## Ga3InP4 (Pm), pressure: 3 GPa
PET-OMat-S (machine-learned potential) results
lowest optical phonon frequency at Γ (imaginary shown as negative): 49.84 cm^-1

## BiO3Sc (R3c)
MACE-MPA-0 (machine-learned potential) results
ω_max(Γ) of the simulation cell: 619.5 cm^-1

## LaYCo (Immm), +1.6% uniaxial strain along [100]
LDA results
near-Fermi-level density of states (DOS, window half-width ≈ 0.2 eV): 0.988 states/eV per atom

## Ba3Se9SrTa2 (P-3m1)
PBEsol results
volume per atom: 30.3 Å^3/atom

## AlGaIn3Sb5 (R3m), under +4.5% shear between [0001] and [1-100]
PBEsol results
lowest optical phonon frequency at Γ (imaginary shown as negative): 25.55 cm^-1

## InIrRhTi (I-4m2)
PBEsol results
remark: without LO-TO splitting
maximum zone-center phonon frequency (no LO-TO splitting): 241 cm^-1

## AlB2Ru2 (P4/mbm)
PBEsol results
elastic stiffness constant C33: 535.2 GPa
elastic stiffness constant C44: 127.0 GPa
νH: 0.395

## Ba2Cd2Sr (P-3m1), in the Ba2SrIn2 lattice
PBEsol results
near-Fermi-level density of states (DOS, window half-width ≈ 0.2 eV): 1.209 states/eV per atom
Drude plasma energy ħω_p averaged over directions: 2.849 eV
intraband plasma frequency ωp (E ∥ ab): 2.679 eV
intraband plasma frequency ωp (E ∥ c): 3.163 eV
bulk resistivity × MFP, directional mean: 20.55 10⁻¹⁶ Ω m²
(ρλ)_ab: 22.80 10⁻¹⁶ Ω m²

## gamma-InSe (R3m)
PBEsol+D3 results
remark: without LO-TO splitting
maximum zone-center phonon frequency (no LO-TO splitting): 234 cm^-1
measured: highest zone-centre phonon 225 cm⁻¹ (γ (3R), single crystal, A1 nonpolar mode, Raman scattering)

## CdO (Fm-3m), -1.5% biaxial strain in the (110) plane
PBEsol results
lowest optical phonon frequency at Γ (imaginary shown as negative): 242.8 cm^-1

## BaPdHgIn (R3m)
PBEsol results
lowest optical phonon frequency at Γ (imaginary shown as negative): 48.72 cm^-1

## La3S6Y (P3m1)
HSE06 results
volume per atom: 25.9 Å^3/atom

## CaPb2SnTe4 (P4/mmm)
TPSS results
volume per atom: 34.0 Å^3/atom

## GeIr (P6_3/mmc)
PBEsol results
elastic Debye temperature θD: 304.0 K
measured: GeIr (Pnma): Debye temperature 160 K (polycrystal, calorimetric, T^3 term of normal-state low-temperature heat capacity)

## Cu2LaLuO2Se2 (P4mm), under uniaxial strain of -0.8% in the [100] direction
PBEsol results
remark: without LO-TO splitting
maximum zone-center phonon frequency (no LO-TO splitting): 495 cm^-1

## AuI2Rb3 (I4/mmm)
PET-OMat-S (machine-learned potential) results
lowest optical phonon frequency at Γ (imaginary shown as negative): 18.10 cm^-1

## V10NiPt (P-1)
HSE06 results
near-Fermi-level density of states (DOS, window half-width ≈ 0.4 eV): 0.636 states/eV per atom

## PbRh2Sn3 (Fmm2)
PBEsol results
lowest optical phonon frequency at Γ (imaginary shown as negative): 83.90 cm^-1

## Fe2Sb2O7 (C2/m)
PBEsol results
remark: not the ground state; doubtful
ΔEf: -1.09 eV/atom

## Cl5IRb6 (P-62m)
PBEsol results
electron effective mass: 0.40 mₑ

## Nb3W2Mo (P2/m)
HSE06 results
ΔEf: -0.05 eV/atom

## Cr2InN3Y6 (C2/m)
r²SCAN results
remark: not the ground state
magnetic moment per atom: 0.62 μ_B/atom

## F4HgMg (P4/mmm)
AK13 results
mean clamped-ion dielectric constant: 2.472
absorption edge at α = 10 μm⁻¹: 4.986 eV
reflectivity at 589 nm: 4.684 %
RI at 589 nm: 1.552
k (589 nm): 0.000
RI at 193 nm: 1.539

## AsSSn2 (R-3m)
MACE-MPA-0 (machine-learned potential) results
polycrystalline shear modulus in the Voigt-Reuss-Hill approximation: 22.42 GPa
E_VRH: 59.26 GPa
elastic stiffness constant C11: 88.92 GPa
elastic stiffness constant C12: 40.40 GPa
elastic stiffness constant C13: 44.00 GPa
elastic stiffness constant C33: 67.10 GPa